compound & space group & system & method & result & observed \\
\hline
rhombohedral Pb4SnTe5 & R-3m, no. 166 & - & r2SCAN+rVV10 & lattice thermal conductivity along a at 300 K by the Boltzmann equation in r2SCAN 1.14 W/(m K); lattice thermal conductivity along b at 300 K by the Boltzmann equation in r2SCAN 1.14 W/(m K); lattice thermal conductivity along c at 300 K by the Boltzmann equation in r2SCAN 1.13 W/(m K); free path beyond which half of the heat is carried at 300 K by the Boltzmann equation in r2SCAN 3.9 nm; mean lattice thermal conductivity with one isotope of each element at 300 K by the Boltzmann equation in r2SCAN 1.14 W/(m K); share of the heat-carrying phonons' scattering that is by four-phonon collisions at 300 K by the Boltzmann equation in r2SCAN 17.0 % & Pb0.8Sn0.2Te (alloy, Fm-3m): thermal conductivity = 0.92 W/(m K) (295 K, less the electrons' part) \\
tetragonal Li2CaSiO4 & I-42m, no. 121 & - & full matrix elements in PBEsol, on HSE06's bands & electron mobility from full matrix elements 52 cm²/(V s) & - \\
orthorhombic Ag5Au3 & Cmmm, no. 65 & - & r2SCAN, with independent particles & film's extinction coefficient k at 193 nm 1.19; film's refractive index n at 193 nm 1.21 & - \\
Ca5Ge3 & I4/mcm & - & r²SCAN & net magnetic moment 0.00 μB per atom & - \\
rhombohedral PbSnO3 & R-3, no. 148 & (01-18) surface plane & r2SCAN+rVV10 & surface energy 0.27 J/m² & - \\
orthorhombic Hf2CuSi4 & Cmcm, no. 63 & (061) surface plane & r2SCAN+rVV10 & surface energy 1.94 J/m² & - \\
monoclinic Ca4CoNi2C5 & C2/m, no. 12 & - & r2SCAN+rVV10 & density 3.55 g/cm³; energy above competing phases 17 meV/atom; cohesive energy 5.41 eV/atom & - \\
tetragonal Mg2SnSiP4 & I-4, no. 82 & - & Boltzmann equation in r2SCAN & share of the lattice thermal conductivity that is tunnelling between modes at 300 K by the Boltzmann equation in r2SCAN 1.00 %; ratio of the best direction's lattice thermal conductivity to the worst's at 300 K by the Boltzmann equation in r2SCAN 1.03; lattice thermal conductivity in its worst direction at 300 K by the Boltzmann equation in r2SCAN 16.59 W/(m K); mean width of the phonons, as a share of their frequency, at 300 K by the Boltzmann equation in r2SCAN 0.60 %; mean lattice thermal conductivity at 300 K by the Boltzmann equation in r2SCAN 16.90 W/(m K) & - \\
ZrAl3-type Pd3In & - & - & r²SCAN & density 11.28 g/cm³; energy above competing phases -23 meV/atom; cohesive energy 4.18 eV/atom; states at Fermi level 0.19 per eV per atom & - \\
pyrochlore La2Sn2O7 & - & - & r²SCAN & formation energy -2.81 eV per atom & formation enthalpy = -3091 kJ/mol (drop solution calorimetry with the oxides' enthalpies) \\
ZrMoAl & Imma & - & r²SCAN & root-mean-square Fermi velocity 3.85 10⁵ m/s; plasma frequency along a 4.02 eV; plasma frequency along b 4.38 eV; plasma frequency along c 4.29 eV & - \\
orthorhombic Li6MgSn2 & Pnnm, no. 58 & - & r2SCAN, from the Fermi surface & mean plasma frequency 2.82 eV & - \\
monoclinic LaAuO3 & P21/c, no. 14 & - & r²SCAN & density 8.46 g/cm³; energy above competing phases 73 meV/atom; cohesive energy 5.19 eV/atom & - \\
orthorhombic Nb2B3 & Cmcm, no. 63 & - & r²SCAN & density 7.18 g/cm³; energy above competing phases -7 meV/atom; cohesive energy 7.08 eV/atom; states at Fermi level 0.27 per eV per atom & - \\
LiAg3O4 & P-43n & (211) surface & r²SCAN & surface energy 0.87 J/m² & - \\
cubic TiV2O7 & Pa-3, no. 205 & - & GGA-PBEsol & computed least direct gap 2.08 eV & - \\
cubic AsTe & Fm-3m, no. 225 & - & phonons alone in PBEsol, at 300 K & mean free path of electrons at 300 K 6.3 nm & - \\
tetragonal SmPd2Ga2 & I4/mmm, no. 139 & - & phonons alone in r2SCAN, at 300 K & mean free path of electrons at 300 K 4.62 nm; phonon-limited resistivity at 300 K in r2SCAN, with any correction for spin-orbit coupling 24.70 μΩ cm & - \\
ThNiSn & F-43m & - & AMSET without the carriers' screening of phonons (r2SCAN's bands fitted to HSE06's, with spin-orbit coupling) & share of polar phonons in the pure crystal's scattering of holes at 300 K 87 %; ratio of the best axis's peak power factor with holes at 300 K by AMSET to the worst axis's at that doping 1.0; peak power factor with holes at 300 K by AMSET along the best axis 67.4 μW/(cm K²); conductivity with 10¹⁹ holes per cm³ at 300 K by AMSET 1048 S/cm; mobility with 10¹⁹ holes per cm³ at 300 K by AMSET 652 cm²/(V s) & - \\
rhombohedral V2NH & R-3m, no. 166 & - & Meep, on r2SCAN & wire grid's extinction ratio at 365 nm 35.2 dB; wire grid's transmittance at 365 nm 70 % & - \\
rhombohedral MgGaZrP3O12 & R3c, no. 161 & temperature: 300 & Boltzmann equation in PET-MAD, on a structure that the potential relaxed and DFT didn't & mean lattice thermal conductivity at 300 K by the Boltzmann equation in a learned potential 1.51 W/(m K); lattice thermal conductivity in its best direction at 300 K by the Boltzmann equation in a learned potential 1.54 W/(m K); lattice thermal conductivity in its worst direction at 300 K by the Boltzmann equation in a learned potential 1.45 W/(m K); ratio of the best direction's lattice thermal conductivity to the worst's at 300 K by the Boltzmann equation in a learned potential 1.06; mean lattice thermal conductivity with one isotope of each element at 300 K by the Boltzmann equation in a learned potential 1.51 W/(m K); mean width of the phonons, as a share of their frequency, at 300 K by the Boltzmann equation in a learned potential 4.29 % & - \\
rhombohedral Ge2Te3 & R-3c, no. 167 & - & HSEsol & computed least direct gap 0.72 eV; computed band gap with spin-orbit coupling 0.37 eV; density 5.34 g/cm³; energy above competing phases 100 meV/atom & - \\
HfSb & P213 & - & the bands' velocities (r2SCAN, with PBEsol's spin-orbit correction) & plasma energy in r2SCAN, with any correction for spin-orbit coupling 3.92 eV & - \\
α-MnMoO4 & - & - & HSE & computed band gap 3.81 eV & - \\
tetragonal AgInGeSe4 & I-4, no. 82 & - & r2SCAN+rVV10 & highest vibration at Γ, without the longitudinal shift 277 cm⁻¹; share of the strongest infrared line in the strength of all 30 %; strength of the strongest infrared line 318 km/mol per formula unit; strength per volume of all the infrared lines 5.88 km/mol per Å³ & - \\
monoclinic Rb2TeSe4 & C2/m, no. 12 & - & r2SCAN+rVV10 & net magnetic moment 0.00 μB per atom & - \\
B-type Ho2O3 & - & (20-1) surface plane & r2SCAN+rVV10 & surface energy 1.17 J/m² & - \\
ScTi3As2 & I4mm & - & r2SCAN+rVV10 & density 5.60 g/cm³; energy above competing phases 15 meV/atom; cohesive energy 5.22 eV/atom; states at Fermi level 0.57 per eV per atom & - \\
monoclinic CoTi2Se4 & C2/m, no. 12 & j: 0.57, double counting: fixed, bands: r2scan, kelvin: 600, wavelength: 5000 & r2SCAN+DMFT at 600 K with J = 0.57 eV, no U on the anions and a fixed double counting & paramagnet's gap in DMFT's optics 0.0 eV; reflectance at 5000 nm by DMFT 78 %; absorption coefficient at 5000 nm by DMFT 19.4 per μm; weight of the conductivity under 0.5 eV by DMFT, as a share of the bands' 71 %; solar absorptance of a metal's flat surface by DMFT 60.1 %; daylight transmittance of a metal's 10 nm film by DMFT 43 % & - \\
monoclinic GaTe & C2/m & - & DD-RSH-CAM with spin-orbit coupling & computed excess of the least direct gap over the band gap by DD-RSH-CAM 0.03 eV & - \\
triclinic La2W2O9 & - & - & r²SCAN & electronic permittivity by r2SCAN 4.54 & - \\
EuGe2-type SrGe2 & - & - & rev-vdW-DF2 & volume 25.4 Å³ per atom & volume = 25.11 Å³/atom (diffraction) \\